Computed values

PBEsol+SOC gives the (001) surface of NdTeCl in P4/nmm (8.0 Å film) a magnetic moment of 1.00 μB per atom.

PBEsol gives the (110) surface of CsUAgSe3 in No. 63 (12.1 Å thick) a magnetic moment of 0.33 μB per atom.

r2SCAN gives TiMnSb in No. 62 (remark: doubtful) a magnetic moment of 0.68 μB per atom.

r2SCAN gives the (100) surface of GdCuS2 in No. 14 (12.5 Å thick) a magnetic moment of 1.75 μB per atom.

v2-sregTM gives a slab model of the (110) surface of Fe2PtAu (thickness ~8 Å, Ag replacing the outermost Au atoms) a magnetic moment of 1.61 μB per atom.

r²SCAN+rVV10 predicts that LiAgPbMnCl6 in No. 146 has a magnetic moment of 0.50 μB per atom.

r2SCAN gives an isolated sheet of TaMn2S6 in No. 12 (N = 2 layers) (remark: doubtful: the k-mesh, or the interpolation on it, may be too coarse) a magnetic moment of 0.58 μB per atom.

LDA predicts that the (100) surface of Ir3Co in I4/mmm (3.7 Å film) has a magnetic moment of 0.54 μB per atom.

PBEsol gives Sc2FeRuCo4C2 in No. 139 a magnetic moment of 0.19 μB per atom.

HSE12s predicts that L12 CrPt3 has a magnetic moment of 0.66 μB per atom. When it is measured, the net moment is 0.63 μB/atom (from the magnetisation, on an annealed alloy).

PBEsol predicts that a (110) film of Hf2MnRh (about 9 Å thick) has a magnetic moment of 0.28 μB per atom.

HSE06 gives the (110) surface of Co5Pt4 in No. 139 (11.1 Å thick) (remark: doubtful: the cells may be in different spin or electronic states, so their differences needn't come from the stated change) a magnetic moment of 1.37 μB per atom.

PBEsol gives the (11-20) surface of CoPtNiAl in No. 160 (5.4 Å thick) a magnetic moment of 0.54 μB per atom.

r2SCAN predicts that the (001) surface of Mo2IrNiGe2 in P-4m2 (6.3 Å film) has a magnetic moment of 0.40 μB per atom.

HSE06 gives the (110) surface of MnCoGa in No. 107 (8.3 Å thick) a magnetic moment of 1.76 μB per atom.

TASK predicts that RbGdTe4 in No. 125 has a magnetic moment of 1.17 μB per atom.

PBEsol gives double perovskite Sr2CuWO6 a magnetic moment of 0.09 μB per atom.

EV93 predicts that a (110) film of Zr2MnRh (about 11 Å thick, with Ti for the outermost Mn) has a magnetic moment of 0.20 μB per atom.

r2SCAN predicts that FeTaO4 in No. 12 has a magnetic moment of 0.83 μB per atom.

HSEsol predicts that an isolated sheet of NbCo2Te3 in No. 11 (N = 2 layers) has a magnetic moment of 0.49 μB per atom.

PBEsol predicts that the (100) surface of Sr3Cr2O8 in No. 5 (12.9 Å thick) has a magnetic moment of 0.15 μB per atom.

PBEsol predicts that a slab model of the (110) surface of Y8RuCu2 (film thickness ~10 Å, plane indexed on the ordered lattice, Lu replacing the outermost Y atoms) has a magnetic moment of 0.04 μB per atom.

WC predicts that the (10-10) surface of AgCrTe2 in No. 166 (5.7 Å thick) has a magnetic moment of 0.83 μB per atom.

r2SCAN gives the (10-10) surface of Mn3Ga in No. 194 (4.4 Å thick) (remark: not the ground state; doubtful: the cells may be in different spin or electronic states, so their differences needn't come from the stated change) a magnetic moment of 2.42 μB per atom.